Simulation summary

Task: estimate the r²SCAN result for TiVNi4Be2 [P4/mmm].
Answer: largest atomic moment 1.40 μB, magnetisation 0.00 T, size of the spin polarisation at Fermi level 0.0 % and lead of parallel spins over the best other order -100 meV per magnetic atom

Q: What does r²SCAN give for AlBe4Fe [F-43m, #216]?
A: The density is 3.63 g/cm³, the energy above competing phases is -49 meV/atom, the cohesive energy is 4.10 eV/atom and the states at Fermi level is 0.26 per eV per atom.

In experiments on O5V3 (P2/c), the ordered moment is 0.67 μB (for V, 1.5 K, neutron powder diffraction).
Q: What does r²SCAN+U give for O5V3 [Cmc21, #36]?
A: The largest atomic moment is 1.43 μB, the magnetisation is 0.65 T and the lead of parallel spins over the best other order is 9 meV per magnetic atom.

Task: estimate the r²SCAN+rVV10 result for AuF4Tl [I4/mcm, #140].
Answer: formation energy -1.55 eV/atom

Task: estimate the r²SCAN result for NaBC2O6 [C2221].
Answer: volume 11.6 Å³/atom

Q: What does r²SCAN give for As4EuRu4Sr [P4/mmm, #123]?
A: The formation energy is -0.78 eV/atom.

Task: estimate the HSE06 result for Ba2Ca(BO3)2 [C2/m].
Answer: calculated least direct gap 6.37 eV

Q: What does r²SCANh give for ordered K0.5Li0.5LuO2 [Amm2, #38]?
A: The formation energy is -3.00 eV/atom.

Q: What does r²SCAN give for Pa2Ru3Os3B4 [P6/mmm] (remark: the magnetic order is undecided)?
A: The magnetic moment is 0.09 μB/atom.

Q: What does diffusion Monte Carlo on cohesion (with LDA's fixed nodes, against r²SCAN) give for BeTe [F-43m, #216]?
A: The correction by diffusion Monte Carlo to the cohesive energy is -0.10 eV per atom.

Task: estimate the r²SCAN result for H4N2Na4 [P1, #1].
Answer: volume 12.8 Å³/atom

Task: estimate the r²SCAN+rVV10 result for AgAsPbSe3 [Cm, #8].
Answer: formation energy -0.26 eV/atom

Q: What does r²SCAN give for RbTaWO6 [Ima2]?
A: The magnetic moment is 0.00 μB/atom.

Task: estimate the r²SCAN+U result for Fe3O6V [Pna21, #33].
Answer: volume 10.7 Å³/atom

Q: What does r²SCAN give for KLaO4V [P4/nmm, #129]?
A: The magnetic moment is 0.00 μB/atom.

Q: What does r²SCAN give for Ce3Si4 [Immm]?
A: The formation energy is -0.74 eV/atom.

Task: estimate the HSE06 result for Na2CuTaSe4 [Pma2].
Answer: calculated band gap 3.02 eV

Q: What does r²SCAN give for a (001)-oriented SiTaV surface [P4/nmm, #129]?
A: The work function is 3.78 eV.

Task: estimate the r²SCAN+U result for Li3NiF5 [Cm].
Answer: volume 9.5 Å³/atom

Q: What does PET-MAD corrected by r²SCAN give for KrO6Si3 [R-3m, #166] (temperature: 1200)?
A: The mean linear thermal expansion from 300 K to 1200 K in dynamics under a potential corrected by DFT is -0.6 10⁻⁶/K, the largest less least expansion among the cell's axes, from 300 K to 1200 K, in dynamics under a potential corrected by DFT is 0.7 10⁻⁶/K and the size of the mean linear thermal expansion from 300 to 1200 K is 0.6 10⁻⁶/K.

Q: What does PBE0 give for CsPO2F2 [Pnma]?
A: The magnetic moment is 0.00 μB/atom.

Q: What does HSE06 give for Ba3Hf3Lu2O12 [P21/m, #11] (spin-unpolarized)?
A: The calculated least direct gap is 5.23 eV and the density is 8.48 g/cm³.

Q: What does r²SCAN+U give for Co3F12K4 [P4/mmm, #123]?
A: The formation energy is -2.63 eV/atom.

Q: What does PBEsol give for H4ScTi2 [Fd-3m, #227]?
A: The magnetic moment is 0.14 μB/atom.